Task: estimate the AM05 result for ordered Ba0.5Sr1.5Zn [#99] (under uniaxial strain of +2% in the [001] direction).
Answer: density of states within about 0.2 eV of the Fermi level 0.849 states/eV per atom

Task: estimate the LDA result for Ba1 Co2 N2 Pd2 Sr3 [#69] (+1% isotropic strain within the (010) plane).
Answer: density of states within about 0.2 eV of the Fermi level 0.434 states/eV per atom

Task: estimate the PBEsol result for CdY4Zn2Al [R-3m].
Answer: volume 23.0 Å³/atom

Measurements on In0.5Ga0.5As (alloy, F-43m) find a thermal conductivity of 0.05 W/(cm K) (polycrystal, lattice part, minimum of the alloy series).
Q: What does PET-OMAD-S (machine-learned potential) give for CuPt-ordered In0.5Ga0.5As?
A: The mean lattice thermal conductivity at 300 K is 14.42 W/(m K), the lattice thermal conductivity across the c axis at 300 K is 14.82 W/(m K), the lattice thermal conductivity along the c axis at 300 K is 13.60 W/(m K) and the mean lattice thermal conductivity at 300 K with a single isotope of each element is 14.49 W/(m K).

Task: estimate the G0W0+BSE result for cadmium metaarsenate [#162] (in the MgAs2O6 lattice).
Answer: refractive index at 589 nm with excitons 1.903

Q: What does rMGGAC give for GeSiC [P3m1] (at 12 GPa)?
A: The calculated band gap is 0.00 eV.

As measured, unstrained CuGeO3 (orthorhombic, Pmma) has a highest zone-centre phonon of 880 cm⁻¹ (powder, 300 K, FT-Raman spectroscopy).
Q: What does r2SCAN+D3(BJ) give for orthorhombic copper germanate [#51] (-0.5% isotropic strain within the (001) plane) (remark: not the ground state; without LO-TO splitting)?
A: The highest zone-center phonon is 866 cm-1.

Task: estimate the PET-MAD-S 1.6 (machine-learned potential) result for KBiSeTe [R3m] (remark: without LO-TO splitting).
Answer: highest zone-center phonon 143 cm-1

Q: What does PBEsol give for dititanium oxide [#136]?
A: The volume is 12.0 Å³/atom.

Q: What does PBEsol give for Hf1 In2 Zn2 Zr3 [#107]?
A: The density of states within about 0.4 eV of the Fermi level is 0.793 states/eV per atom, the shear modulus (Hill average) is 50.81 GPa, the Young's modulus (Hill average) is 131.9 GPa, the highest zone-centre vibration of the computed cell is 224.1 cm⁻¹, the energy of mixing from Zr2ZnIn and Hf2ZnIn in the P4/mmm structure is -1.276 meV/atom and the Poisson's ratio (Hill average) is 0.297.

Task: estimate the r²SCAN result for Sc4InAl [P-6m2].
Answer: resistivity from phonons at 300 K (in the basal plane) 100.6 μΩ cm, resistivity from phonons at 300 K (along c) 48.32 μΩ cm, electron-phonon coupling constant λ 0.489 and electrons' mean free path at 300 K 2.180 nm

Task: estimate the HSE06 result for Ca1 La2 Zn1 [#123] (+0.8% isotropic strain within the (100) plane).
Answer: calculated band gap 0.00 eV

Q: What does PBEsol give for Al1 Fe1 Ni1 Ti1 [#216] (+4.5% isotropic strain within the (001) plane)?
A: The density of states within about 0.2 eV of the Fermi level is 0.710 states/eV per atom, the mean Fermi velocity is 2.959 10⁵ m/s, the largest spin moment on one atom is 0.000 μB, the energy relative to the unstrained cell is 34.48 meV/atom and the mean in-plane stress, positive in tension is 11.33 GPa.

Q: What does PBEsol give for Ba2 La1 O6 Ru1 [#148] (uniaxially strained by +2% along [11-20], zero transverse strain) (remark: not the ground state; without LO-TO splitting)?
A: The highest zone-center phonon is 710 cm-1.

As measured, unstrained Bi1 Cu1 O1 Se1 (ZrCuSiAs type, P4/nmm) has a density of 8.9 g/cm³ (298 K, theoretical density from lattice parameters). As measured, unstrained Bi1 Cu1 O1 Se1 (ZrCuSiAs-type tetragonal, P4/nmm) has a = 3.926, c = 8.918 Å (ceramic, 300 K, XRD Rietveld refinement).
Task: estimate the PBEsol result for Bi1 Cu1 O1 Se1 [#129] (+1.5% isotropic strain within the (001) plane).
Answer: lattice constant a 3.954 Å, lattice constant c 8.714 Å, density 8.958 g/cm³, mean distance to the nearest neighbour 2.409 Å, shortest distance from O to its first shell of neighbours 2.333 Å and longest distance from O to its first shell of neighbours 2.333 Å

Task: estimate the r²SCAN result for Ca2 Hf1 Se4 [#139].
Answer: density 4.875 g/cm³, mean distance to the nearest neighbour 2.642 Å, lattice constant a 5.116 Å, lattice constant c 14.95 Å and mean distance from the Ca site to its 9 nearest neighbours 3.398 Å